[r²SCAN+rVV10] TaMoS₄, 2D form: computed E_gap = 0.00 eV
[LDA] ordered Ge₀.₁Si₀.₉ (space group Cm): computed E_gap = 0.41 eV
[HSEsol] In2Ga4Al6As3P9 (space group P1): computed E_gap = 1.99 eV
[PBE] CoPdNi (space group I4mm), (100) slab, 5.3-Å-thick slab: computed E_gap = 0.00 eV
[HSE06@PBE] ordered In₀.₅Ga₀.₅N (space group P3m1): computed E_gap = 1.36 eV; vs observed: In0.5Ga0.5N (alloy, wurtzite, P63mc): band gap = 1.75 eV (film, 295 K, optical absorption)
[HSEsol] AuPS₄ (space group I4̄) (remark: doubtful: the step to a band edge, which was taken from another method's bands, may not hold here): computed E_gap = 0.53 eV
[r²SCAN] GaNbS₂Se₂ (space group Pm), 2D form, 2-layer-thick film: computed E_gap = 0.00 eV
[HSE06@PBE] H4MgCdO4 (space group C2/m): computed E_gap = 4.07 eV